{"formula": "alpha-quartz SiO2", "sg": "P3121", "xc": "HSE06", "calculated largest spacing between adjacent energy levels near the Fermi level [eV]": 7.534, "calculated E_LUMO − E_HOMO [eV]": 7.534, "measured": "band gap 9.0 eV (quartz, approximate)"}
{"formula": "InAl6P5As2", "sg": "Imm2", "case": "Ge substituting for P (site 2 of 5), 10% Ge", "xc": "PBEsol0", "calculated largest spacing between adjacent energy levels near the Fermi level [eV]": 1.221, "calculated E_LUMO − E_HOMO [eV]": 0.000}
{"formula": "MgZn3O4", "sg": "P3m1", "case": "N substituting for O (site 1 of 4), 1 in 16", "xc": "PBEsol0", "calculated largest spacing between adjacent energy levels near the Fermi level [eV]": 1.478, "calculated E_LUMO − E_HOMO [eV]": 0.000, "maximum site-projected spin moment [μ_B]": 0.453, "measured": "Mg0.25Zn0.75O (alloy, wurtzite, P63mc): band gap 3.8 eV (film, 300 K, optical absorption)"}
{"formula": "β-Li3PO4", "case": "substitutional manganese on the lithium site (site 1 of 2), dopant: Mn, 8.33%", "xc": "HSE06", "remark": "doubtful", "calculated largest spacing between adjacent energy levels near the Fermi level [eV]": 2.724, "measured": "undoped Li3PO4 (Pnma): optical gap 8.37 eV (single crystal, 78 K, optical absorption edge at K = 100 cm-1)"}
{"formula": "orthorhombic GeSiO4", "sg": "Cmmm", "case": "neutral oxygen vacancy (next to 2 Ge and 1 Si), biaxially strained by -1.5% in the (001) plane (tetragonal {001}), cell of 24 atoms", "xc": "r²SCAN+D3(BJ)", "calculated largest spacing between adjacent energy levels near the Fermi level [eV]": 2.645, "calculated E_LUMO − E_HOMO [eV]": 2.645}
{"formula": "monoclinic Sn3Cd3Cu2O8", "sg": "C2", "case": "neutral cadmium on the tin site (site 1 of 2), 32 atoms/cell", "xc": "r²SCAN+D3(BJ)-ATM", "calculated largest spacing between adjacent energy levels near the Fermi level [eV]": 0.707, "calculated E_LUMO − E_HOMO [eV]": 0.707}
{"formula": "monoclinic SnSi5Ge6", "sg": "Pm", "case": "neutral silicon on the germanium site (site 6 of 6), 24 atoms/cell", "xc": "r²SCAN", "calculated largest spacing between adjacent energy levels near the Fermi level [eV]": 0.527, "calculated E_LUMO − E_HOMO [eV]": 0.527}
{"formula": "cubic ZnO", "sg": "F-43m", "case": "substitutional chlorine on the oxygen site, dopant: Cl, 25%", "xc": "PBE+D3(BJ)", "calculated largest spacing between adjacent energy levels near the Fermi level [eV]": 0.478, "calculated E_LUMO − E_HOMO [eV]": 0.000, "measured": "undoped ZnO (zinc blende, F-43m): band gap 3.27 eV"}
{"formula": "Mg3CdH5F3", "sg": "Amm2", "xc": "mBJ", "calculated largest spacing between adjacent energy levels near the Fermi level [eV]": 5.654, "calculated E_LUMO − E_HOMO [eV]": 5.654}
{"formula": "orthorhombic HfGe2SiO8", "sg": "Pmmm", "xc": "HSE06", "calculated largest spacing between adjacent energy levels near the Fermi level [eV]": 3.254, "calculated E_LUMO − E_HOMO [eV]": 3.254}
{"formula": "hexagonal MoWSe4", "sg": "P-6m2", "xc": "HSE06@PBE", "calculated largest spacing between adjacent energy levels near the Fermi level [eV]": 1.386, "calculated E_LUMO − E_HOMO [eV]": 1.386, "measured": "Mo0.5W0.5Se2 (monolayer, P63/mmc): optical gap 1.63 eV (monolayer, 12 K, photoluminescence)"}
{"formula": "orthorhombic HgCd3S2Se2", "sg": "Pmm2", "case": "substitutional antimony on the sulfur site (next to 2 Cd and 2 Hg), 1 out of 8", "xc": "mBJ", "calculated largest spacing between adjacent energy levels near the Fermi level [eV]": 1.037, "calculated E_LUMO − E_HOMO [eV]": 0.000}
{"formula": "WMoTe4", "sg": "P-6m2", "xc": "HSEsol", "calculated largest spacing between adjacent energy levels near the Fermi level [eV]": 1.176, "calculated E_LUMO − E_HOMO [eV]": 1.176}
{"formula": "rhombohedral NbTaLi2O6", "sg": "R3", "case": "neutral niobium on the tantalum site, 40 atoms/cell", "xc": "PBEsol", "calculated largest spacing between adjacent energy levels near the Fermi level [eV]": 3.498, "calculated E_LUMO − E_HOMO [eV]": 3.498}
{"formula": "tetragonal TaScBa2O6", "sg": "P4/mmm", "xc": "HSE06+D3(BJ)-ATM", "calculated largest spacing between adjacent energy levels near the Fermi level [eV]": 2.406, "calculated E_LUMO − E_HOMO [eV]": 2.406, "measured": "TaScBa2O6 (Fm-3m): band gap 4.66 eV (powder, diffuse reflectance)"}
{"formula": "Ge3Si3N8", "sg": "R3", "case": "C substituting for N (next to 3 Si), 1 in 16", "xc": "PBEsol", "calculated largest spacing between adjacent energy levels near the Fermi level [eV]": 1.406, "calculated E_LUMO − E_HOMO [eV]": 0.776}
{"formula": "ScInAl2O6", "sg": "R3", "case": "Si substituting for Al (site 1 of 2), 12.5% Si", "xc": "optB86b-vdW", "calculated largest spacing between adjacent energy levels near the Fermi level [eV]": 3.109, "calculated E_LUMO − E_HOMO [eV]": 0.000}
{"formula": "Al5PAs4", "sg": "Cm", "xc": "PBE+D3", "calculated largest spacing between adjacent energy levels near the Fermi level [eV]": 1.444, "calculated E_LUMO − E_HOMO [eV]": 1.444}
{"formula": "orthorhombic SnGe2SiO8", "sg": "Imm2", "xc": "r²SCAN", "calculated largest spacing between adjacent energy levels near the Fermi level [eV]": 2.598, "calculated E_LUMO − E_HOMO [eV]": 2.598}
{"formula": "Rh2O3(III)-type In2O3", "xc": "r²SCAN", "calculated largest spacing between adjacent energy levels near the Fermi level [eV]": 1.438, "calculated E_LUMO − E_HOMO [eV]": 1.438, "measured": "In2O3 (bixbyite): band gap 2.9 eV (direct, dipole-forbidden)"}
{"formula": "trigonal LuLaO2S", "sg": "P3m1", "case": "at a (0001) biaxial strain of +1.5%, indices referred to the ordered structure's axes", "xc": "PBE", "calculated largest spacing between adjacent energy levels near the Fermi level [eV]": 2.572, "calculated E_LUMO − E_HOMO [eV]": 2.572}
{"formula": "monoclinic Ge2N2O", "sg": "Cm", "xc": "PBE", "calculated largest spacing between adjacent energy levels near the Fermi level [eV]": 2.497, "calculated E_LUMO − E_HOMO [eV]": 2.497}
{"formula": "tetragonal Hf2GeSiO8", "sg": "I-4", "case": "substitutional bismuth on the hafnium site (site 1 of 2), 1 out of 4", "xc": "PBEsol", "calculated largest spacing between adjacent energy levels near the Fermi level [eV]": 3.378, "calculated E_LUMO − E_HOMO [eV]": 0.000}
{"formula": "GeSi2", "sg": "P-3m1", "case": "As substituting for Ge, 1 in 8", "xc": "PBE", "calculated largest spacing between adjacent energy levels near the Fermi level [eV]": 0.381, "calculated E_LUMO − E_HOMO [eV]": 0.000}